With HISS, we obtain for a sheet of SnTiO3 a VBM depth below vacuum of 6.44 eV.

With r2SCAN+D3(BJ)-ATM, we obtain for a (1 1 0) slab of Sn3Se4 (tin selenide) (space group C2/m) (d_slab = 3.8 Å) a VBM depth below vacuum of 5.26 eV.

With r2SCAN+D4, we obtain for a sheet of BiSbSe3 (space group Pmn21) (1 layer) (remark: doubtful) a VBM depth below vacuum of 5.42 eV.

With r2SCAN meta-GGA, we obtain for a (11-20) slab of HgZn2S3 (mercury zinc sulfide) (space group P3m1) (d_slab = 9.7 Å) a VBM depth below vacuum of 6.06 eV.

Calculations on a (0 1 0) slab of NaAlAsO4F (space group C2/c) (d_slab = 8.5 Å) with r2SCAN meta-GGA yield a VBM depth below vacuum of 4.54 eV.

With r2SCAN meta-GGA, we obtain for a (0 0 1) slab of indium dibromide (space group Pnna) (d_slab = 10.3 Å) a VBM depth below vacuum of 6.69 eV.

With N12-SX, we obtain for a sheet of HfTe5 (space group Cm) (1 layer) a VBM depth below vacuum of 4.78 eV.

With HSEsol, we obtain for a (1 0 1) slab of rutile stannic oxide (space group P42/mnm) (d_slab = 10.7 Å) a VBM depth below vacuum of 8.36 eV. Experimentally, SnO2 (rutile, P42/mnm) has an ionisation energy of 8.5 eV.

With DFT-LDA, we obtain for a (010)-oriented film of Cd2HgTe3 (cadmium mercury telluride) (~14 Å thick ({110} of the parent cubic lattice), outermost Te replaced by S) a VBM depth below vacuum of 5.44 eV.

With DFT-LDA, we obtain for a (0 1 0) slab of Ga2NP (space group Cm) (d_slab = 5.3 Å) a VBM depth below vacuum of 5.59 eV.

Calculations on a (10-11) slab of neodymium oxysulfide (space group P-3m1) (d_slab = 9.0 Å) with GGA-PBEsol yield a VBM depth below vacuum of 1.70 eV.

With GGA-PBEsol, we obtain for the (010) surface of Cu2GeS3 (space group Imm2) (5.5 Å film) a VBM depth below vacuum of 4.93 eV.

Calculations on a (11-20) slab of Sn2Ge3SeTe4 (space group R3m) (d_slab = 8.7 Å) with HSE06 hybrid DFT yield a VBM depth below vacuum of 5.06 eV.

With HISS, we obtain for a (0 0 1) slab of ScIrO4 (scandium iridium oxide) (space group P21/c) (d_slab = 10.5 Å) a VBM depth below vacuum of 6.66 eV.

With HSE06 hybrid DFT, we obtain for a (0 1 0) slab of PbCd3S4 (lead cadmium sulfide) (space group Cm) (d_slab = 6.3 Å) a VBM depth below vacuum of 5.61 eV.

With GGA-PBEsol, we obtain for the (11-20) surface of LaCu2InO4 (space group P-3m1) (9.0 Å film) a VBM depth below vacuum of 4.03 eV.